| Crystal | Symmetry | System | Theory | Remark | Result | observed |
|---|---|---|---|---|---|---|
| InS | P6₃/mmc | 2D form, 3 layers | rev-vdW-DF2 | - | electron band mass 0.20 m_0 | - |
| Mo₃CrN₄ | P6̄m2 | (112̄0) surface, 7.0 Å film | r2SCAN | doubtful | electron work function 4.27 eV | - |
| GaAlO3 | R3 | - | MS2 | - | calculated widest DOS gap near the Fermi level E_F 4.217 eV; calculated energy of the lowest unoccupied state relative to the highest occupied state 4.217 eV | GaAlO3 (alloy, R-3c): band gap 6.45 eV (film, XPS energy-loss onset) |
| GeSiN2O | P21 | (100) surface, 14.5 Å film | PBE | - | mean NN distance 1.697 angstrom; slab thickness d between the centres of the outermost atoms 12.99 angstrom; minimum distance between any two atoms 1.611 angstrom | - |
| KI | Fm3̄m | - | r2SCAN | - | lattice parameter along the a axis 7.095 angstrom | a = 7.05 Å (298 K) |
| SiGe₅ | I4̄m2 | neutral Ge vacancy (site 3 of 3), 30-atom cell | PBEsol | - | calculated energy of the lowest unoccupied state relative to the highest occupied state 0.000 eV | - |
| Hf₄CN₃ | Pm3̄m | neutral N antisite on the C site, 32-atom cell | PBE | - | electronic DOS in a window of about ±0.4 eV centered on the Fermi energy 0.288 states/eV per atom | - |
| GeSc2SeTe3 | Imm2 | (010) surface, 14.5 Å film | r2SCAN | - | electron affinity 4.17 eV | - |
| ThReB4 | Cmmm | - | PET-OMat-S (machine-learned potential) | - | ΔH_f -0.54 eV per atom | - |
| ordered Ga₁.₅Al₀.₅AsBi | Pm | - | r2SCAN | doubtful: it includes the strain energy of another functional's geometry | ΔH_f -0.18 eV per atom | - |
| Ge2SiC | P3m1 | (11-20) surface, 3.5 Å film | PBEsol | - | electron affinity 4.41 eV | - |
| Cr2SbBr2I | Pmm2 | - | rev-vdW-DF2 | - | net spin moment 1.10 Bohr magnetons per atom | - |